Computed values

At the DFT-r2SCAN level, orthorhombic NiRhBeSi [Pmmm] shows a formation energy of -0.59 eV/atom.
At the DFT-r2SCAN level, Ti3InB4 [P-6m2] shows a formation energy of -0.91 eV/atom.
According to DFT-r2SCAN, hexagonal SrBeSi2N4 [P-62c] has a formation energy of -1.44 eV/atom.
At the DFT-PBEsol level, hexagonal Ni3In [P63/mmc] shows a formation energy of -0.09 eV/atom. Experimentally, it has a formation enthalpy of -46.93 kJ/mol, or -0.1216 eV/atom (298.15 K, experimental value quoted from Schmid).
According to DFT-r2SCAN, cubic Ti3WC [Pm-3m] has a formation energy of -0.25 eV/atom.
According to DFT-r2SCAN, hexagonal HfRe3CoIr3 [P-6m2] has a formation energy of -0.06 eV/atom.
At the DFT-r2SCAN level, rhombohedral Pr3Ir7Ga2 [R-3m] shows a formation energy of -0.74 eV/atom.
According to DFT-r2SCAN, orthorhombic Mg2Ir2B [Immm] has a formation energy of -0.57 eV/atom.